DFT results

PBE gives rhombohedral Bi a cell volume per atom of 36.8 Å3/atom. In experiments on it, the volume is 34.99 Å³/atom (4 K, diffraction). PBE predicts that Hf2MoVO8 in Cmm2 (remark: doubtful: the average over energy may be far from the value at the Fermi level itself, and can even change the other way) has a N(E) within ~0.4 eV of EF of 0.310 states/eV per atom and a spin polarization around the Fermi energy of 88.62 %. RPBE predicts that Cu8S7Se in P3m1 has a calculated energy band gap of 0.00 eV. r2SCAN gives HfSiO4 in P2 a distance from silicon to the closest atom in its first coordination shell of 1.615 Å and a longest center-to-vertex distance in the Si coordination polyhedron of 1.629 Å. PET-MAD-S 1.6 (machine-learned potential) gives SnGeSeTe in Pmm2 (under biaxial strain of +0.75% in the (001) plane) a cell volume per atom of 29.1 Å3/atom. PBEsol predicts that CrSnF6 in R-3 (on the lattice of CuSnF6) has an average nearest-neighbor distance of 1.947 Å and a mean Cr-site bond distance (CN = 6) of 1.925 Å. PET-OMat-S (machine-learned potential) gives rhombohedral Sb in R-3m a cell volume per atom of 32.0 Å3/atom. Measurements on it find a volume of 29.99 Å³/atom (78 K, diffraction). r2SCAN predicts that C40 NbSi2 in P6422 has a N(E) within ~0.2 eV of EF of 0.351 states/eV per atom. PBE gives GaAl3N4 in Cm (-1% biaxial strain in the (001) plane) a calculated energy band gap of 3.66 eV. When Al0.75Ga0.25N (alloy, wurtzite, P63mc) is measured, the band gap is 5.25 eV (film, 300 K, deep-UV photoluminescence). SevenNet-0 (machine-learned potential) gives Co2Ni3Si10 in I4/mmm a cell volume per atom of 13.2 Å3/atom. PBE predicts that NiBrI in R3m has a calculated energy band gap of 0.53 eV. r2SCAN gives Zn3S2Te in I-4m2 (under biaxial strain of -1.5% in the (001) plane) a total energy per atom referenced to zero strain of 2.749 meV per atom and a direction-averaged in-plane stress σip (positive for tension) of -1.339 GPa. PBE predicts that Cs2SeBr6 in Fm-3m has a calculated direct band gap of 2.098 eV. PET-OMAD-S (machine-learned potential) gives Ta2VMoC2 in P3m1 an elastic constant C44 of 67.01 GPa, a polycrystalline Poisson's ratio ν (Hill average) of 0.313, a speed of sound (longitudinal, polycrystalline) of 5.636 km s⁻¹, a polycrystalline shear wave velocity of 2.940 km s⁻¹ and a Debye temperature ΘD from the average sound velocity of 421.7 K. HSEsol predicts that BiScAl2O6 in R3 has a calculated energy band gap of 4.05 eV. r2SCAN predicts that KNaNiF4 in Fmm2 (-0.5% biaxial strain in the (001) plane) has a cell volume per atom of 13.7 Å3/atom. PBEsol gives BaCaSn2O6 in Amm2 a calculated density of 6.233 g/cm^3, an average nearest-neighbor distance of 2.148 Å, a cell parameter a of 4.103 Å, a unit cell dimension b of 8.060 Å, a c-axis lattice parameter of 8.230 Å and a mean Sn-site bond distance (CN = 5) of 2.053 Å. PBEsol predicts that NbRuIrCo in Pmmm has a cell volume per atom of 13.5 Å3/atom. PBE+D3(BJ) gives Ge3Si3N8 in C2 (+1.2% biaxial strain in the (010) plane) an effective mass of electrons of 0.36 m0. PBEsol predicts that TaC in R3m has a cell volume per atom of 13.7 Å3/atom. In the lab, TaC (Fm-3m) shows a volume of 11.04 Å³/atom (diffraction). LDA predicts that full-Heusler MnFe2Si has a N(E) within ~0.2 eV of EF of 1.017 states/eV per atom, an average band velocity magnitude at EF of 1.326 10⁵ m/s, a spin polarization around the Fermi energy of 95.43 % and a largest local spin magnetic moment μ_spin of 2.390 μ_B. MEAM (force field) gives Ti2Ni in Fd-3m a cell volume per atom of 15.0 Å3/atom. Measurements on it find a volume of 15.11 Å³/atom (diffraction). PET-OMAD-S (machine-learned potential) predicts that LiCu2 in P-3m1 has a formation enthalpy of 0.02 eV per atom. PBEsol predicts that MgCu4O5 in P63mc has a formation enthalpy of -0.90 eV per atom. GFN1-xTB (tight binding) predicts that Ga2AlAs3 in Cm (Cm-ordered, unlike-pair fraction 50%) has a cell volume per atom of 23.2 Å3/atom. PBE predicts that ScAlN2 in C2/m (under biaxial strain of +0.8% in the (010) plane) has an effective mass of electrons of 0.36 m0. WC gives NiSb in Fm-3m (remark: doubtful: it includes the strain energy of another functional's geometry) an energy relative to the P63/mmc phase of 284.4 meV per atom. r2SCAN gives La3NbO7 in Cmcm (+1.2% [100] uniaxial strain) a cell volume per atom of 15.0 Å3/atom. In the lab, unstrained La3NbO7 (Cmcm) shows a volume of 15.01 Å³/atom (diffraction). PBEsol gives MoCoSi in F-43m (under biaxial strain of -2% in the (001) plane) a net magnetization of 0.16 Bohr magnetons per atom. PBE gives RuRhNi in P3m1 (on the lattice of RuCoNi) a bulk resistivity × MFP, basal plane of 4.094 10⁻¹⁶ Ω m² and a c-axis resistivity–mean free path product of 5.340 10⁻¹⁶ Ω m². SevenNet-0 (machine-learned potential) gives GeOHCl in Pmm2 a cell volume per atom of 14.6 Å3/atom. SevenNet-l3i5 (machine-learned potential) predicts that wurtzite BeO in P63mc (+3% uniaxial strain along [0001]) has a total energy per atom referenced to zero strain of 8.238 meV per atom and a σ_uniaxial (tensile > 0) of 12.41 GPa.